First-principles data

According to DFT-r2SCAN, SrZnPdGe2 (strontium zinc palladium germanide) (space group I-4m2, #119) has a resistivity at 300 K of 20 μΩ cm.

At the DFT-r2SCAN level, W4Nb3 (space group R-3m) (on the lattice of Ta4Nb3) shows a resistivity at 300 K of 8 μΩ cm.

According to DFT-PBEsol, LaNiGe (space group I41md) (on the lattice of LaIrGe) has a resistivity at 300 K of 128 μΩ cm.

According to DFT-PBEsol, Ta3V intermetallic (space group Cmcm, #63) has a resistivity at 300 K of 24 μΩ cm.

Experimentally, unstrained NiSi (Pnma) has a resistivity of 10.5 μΩ cm (298 K). At the DFT-r2SCAN level, MnP-type NiSi (space group Pnma) (-3% uniaxial strain along [001], other dimensions held) shows a resistivity at 300 K of 9 μΩ cm.

In the lab, unstrained Pt (Fm-3m) shows a resistivity of 10.5 μΩ cm (bulk value). At the DFT-PBEsol level, fcc Pt (+2.25% (111) biaxial strain, out-of-plane dimension fixed) shows a resistivity at 300 K of 10 μΩ cm.

At the DFT-PBEsol level, Hf4AuC2S (space group P-6m2) shows a resistivity at 300 K of 52 μΩ cm.

When Pt2Si (I4/mmm) is measured, the resistivity is 35.2 μΩ cm (film, 295 K, four-point probe). According to DFT-r2SCAN, Pt2Si (space group I4/mmm) (+2% uniaxial strain along [001], other dimensions held) has a resistivity at 300 K of 4 μΩ cm.

According to DFT-PBEsol, HfBC (space group P63/mmc, #194) has a resistivity at 300 K of 21 μΩ cm.

According to DFT-r2SCAN, Ti4AlN2S (space group P-6m2, #187) has a resistivity at 300 K of 34 μΩ cm.

According to DFT-PBEsol, NiAs-type TiAs has a resistivity at 300 K of 38 μΩ cm.

Experiment gives Rh (Fm-3m) at ambient pressure a resistivity of 4.7 μΩ cm (293 K, pure, annealed). According to DFT-r2SCAN, hexagonal close-packed Rh (at 8 GPa) has a resistivity at 300 K of 8 μΩ cm.

At the DFT-r2SCAN level, ZrV3B4 (zirconium vanadium boride) (space group Pmm2, #25) (lattice fixed to that of ZrTa3B4) shows a resistivity at 300 K of 53 μΩ cm.

According to DFT-r2SCAN, Hf3MoRu2 intermetallic (space group P4/mmm, #123) has a resistivity at 300 K of 14 μΩ cm.

At the DFT-r2SCAN level, Mg3Cu4Al intermetallic (space group P4/mmm, #123) (lattice fixed to that of Mg3Rh4Al) shows a resistivity at 300 K of 5 μΩ cm.

At the DFT-r2SCAN level, Pd6GeSi2 (space group P-6, #174) shows a resistivity at 300 K of 20 μΩ cm.